- Mg-Al-Sn compound Mg<sub>6</sub>AlSn in P-6m2, #187, cadmium atom occupying a magnesium lattice site (Cd<sub>Mg</sub>) (site 2 of 2), substitution level 1/18: PBEsol DOS near E<sub>F</sub> (about ±0.4 eV) 0.424 states/eV per atom
- rhombohedral elemental bismuth: PBE atomic volume 36.9 Å³/atom [experiment: volume 35.07 Å³/atom (78 K, diffraction)]
- scandium orthoaluminate (ScAlO<sub>3</sub>) in C2/m, #12: AM05 (remark: doubtful) harmonic average of the effective mass of holes over crystal directions 2.132 mₑ
- In4Ga2As5P in Cm: HSE06 (remark: doubtful: it includes the strain energy of another functional's geometry) mixing enthalpy with respect to Imm2 In<sub>2</sub>GaP<sub>3</sub> and Imm2 In<sub>2</sub>GaAs<sub>3</sub> 5.391 meV atom⁻¹
- RuCoCu2 in P3m1: PET-OMat-S (machine-learned potential) Voigt–Reuss–Hill shear modulus 75.80 GPa, VRH-averaged elastic modulus E 197.8 GPa, C11 296.2 GPa, C12 127.2 GPa, C13 98.26 GPa, C33 280.8 GPa
- Ta2PdSe6 in C2/m, sheet, 2 layers: PBE+D3(BJ) DOS at E<sub>F</sub> 0.188 states/eV per atom
- lithium nickel phosphide LiNiP in P4/nmm, #129, (100) facet, thickness t = 7.5 Å: PET-OMat-S (machine-learned potential) surface energy σ 0.89 J m-2
- ordered AlTe<sub>0.5</sub>Se<sub>0.5</sub> in R3m, #160, neutral selenium on the tellurium site (Se<sub>Te</sub>), 52-atom simulation cell: PBE+D3(BJ) mean radial displacement of the defect's first coordination shell (positive outward) -0.091 Å, maximum change in position of a host atom 0.107 Å
- ZrMoN2 in P-6m2: PBEsol DOS near E<sub>F</sub> (about ±0.2 eV) 0.263 states/eV per atom, Voigt–Reuss–Hill shear modulus 180.1 GPa, VRH-averaged elastic modulus E 450.5 GPa, C11 520.9 GPa, C12 174.9 GPa, C13 177.7 GPa
- yttrium scandium boride YSc<sub>3</sub>B<sub>8</sub> in P6/mmm, #191: rev-vdW-DF2 DOS near E<sub>F</sub> (about ±0.4 eV) 0.306 states/eV per atom
- ordered Mg<sub>0.8</sub>Zn<sub>0.2</sub>O in C2/m, #12, lithium atom occupying a magnesium lattice site (Li<sub>Mg</sub>) (site 1 of 2), 12.5% Li substitution: PBEsol (remark: doubtful: the moment doesn't fit the electron count, so bands are partly filled on this k-mesh) net spin magnetic moment per cell 0.662 Bohr magnetons, maximum site-projected spin moment 0.085 Bohr magnetons
- indium aluminum phosphide InAl<sub>2</sub>P<sub>3</sub> in P3m1, #156, (11-20) facet, thickness t = 8.0 Å: PBE conduction band minimum below the vacuum level 4.14 eV
- greenockite (cadmium monosulfide), (11-20) facet, thickness t = 8.4 Å: PBE surface energy σ 0.31 J m-2
- (110) CsTlClI surface in P4mm, #99, thickness t = 13.7 Å: LDA conduction band minimum below the vacuum level 2.36 eV
- pyrite-type palladium diarsenide, phosphorus atom occupying an arsenic lattice site (P<sub>As</sub>), substitution level 1/16: PET-OMAD-S (machine-learned potential) substitution energy -0.08 eV
- lanthanum ruthenium silicide LaRuSi in P4/nmm, #129, antimony atom occupying a silicon lattice site (Sb<sub>Si</sub>), substitution level 1/8: PBEsol (remark: doubtful: it includes the strain energy of another functional's geometry) substitution energy 0.46 eV